Calculated properties

[PBE0+D3(BJ)] wurtzite AgBr(11-20), 13.1 Å film: computed bandgap energy = 3.5 eV [experimental value: bulk AgBr (Fm-3m): band gap 2.71 eV (indirect)]
[SCAN] GaTeCl in Pnnm, sheet, 2 layers: computed bandgap energy = 2.5 eV
[HSE03] C2Si in P3m1: computed bandgap energy = 2.0 eV
[HSEsol] FH4N(10-10) in P63mc, no. 186, 3.8 Å film: computed bandgap energy = 7.3 eV
[HSE06 hybrid DFT] O2Si in Pna21, no. 33: computed bandgap energy = 7.5 eV [experimental value: O2Si (phase not stated): band gap 9.0 eV (300 K)]
[PBE0@PBE] alpha-Li2O: computed bandgap energy = 7.4 eV [experimental value: band gap 8.0 eV (single crystal)]
[HSEsol] CGe(11-20) in R-3m, no. 166, 9.8 Å film: computed bandgap energy = 0.0 eV
[PW91] ordered Hf0.5Ti0.5Si(100) in Pmn21, no. 31, 5.6 Å film: computed bandgap energy = 0.0 eV
[HSEsol] indium sulfide (InS) in P63/mmc, no. 194, atomically thin sheet, 3 layers: computed bandgap energy = 2.0 eV [experimental value: bulk InS (β, orthorhombic, Pnnm): band gap 2.07 eV (indirect)]
[WC] PdSn4 in Ccce, (110) surface, 8.4 Å film: computed bandgap energy = 0.0 eV
[HSE06 hybrid DFT] ordered Hf0.5Ti0.5GeO4 in Immm, no. 71: computed bandgap energy = 3.0 eV
[PBE+SOC] rock-salt CSn(001), 4.7 Å film: computed bandgap energy = 0.0 eV
[B3LYP+D3(BJ)] delafossite CuGaO2 in R-3m, (11-20) surface, 5.9 Å film: computed bandgap energy = 2.5 eV [experimental value: bulk CuGaO2 (R-3m): band gap 2.55 eV (powder, optical absorption)]
[DFT (PBE)] N2NbSY(11-20) in P-6m2, no. 187, 5.5 Å film: computed bandgap energy = 1.1 eV
[HSE06 hybrid DFT] ruthenium tungsten oxide (RuWO5) in Pm, no. 6: computed bandgap energy = 0.0 eV
[PBE0@PBE] ordered CdSe0.5Te0.5(11-20) in P3m1, no. 156, 4.4 Å film: computed bandgap energy = 3.7 eV